First-principles data

At the rev-vdW-DF2 level, rhombohedral Pb4S6SeTe (R3m, no. 160) (remark: doubtful: it includes the strain energy of another functional's geometry) shows a formation energy of -0.2 eV per atom.

According to DFT (r2SCAN), monoclinic Mg2ZnCdTe4 (Pm, no. 6) (-2.4% biaxial strain in the (001) plane) has a longest distance from Cd to its first shell of neighbours of 2.813 Å and a strain normal to the (001) plane of 2.332 %.

Experiment gives In2Ga3N5 (alloy, P63mc) a band gap of 2.05 eV (film, optical transmission). At the HSE12s level, In2Ga3N5 (Imm2) shows a calculated smallest direct gap of 1.725 eV.

In experiments on HfSe2 (CdI2 type, P-3m1) at ambient pressure, the band gap is 1.13 eV (indirect, optical absorption). According to r2SCAN0, 1T-hafnium(IV) selenide (P-3m1, no. 164) (at 3 GPa) has a calculated band gap of 1.6 eV.